{"formula": "monoclinic Y3LuB4", "sg": "Cm, #8", "xc": "SG4", "cell volume per atom [A^3/atom]": 17}
{"formula": "alpha-MgCl2", "sg": "R-3m", "xc": "optPBE-vdW", "cell volume per atom [A^3/atom]": 23, "measured": "volume = 21.88 Å³/atom (diffraction)"}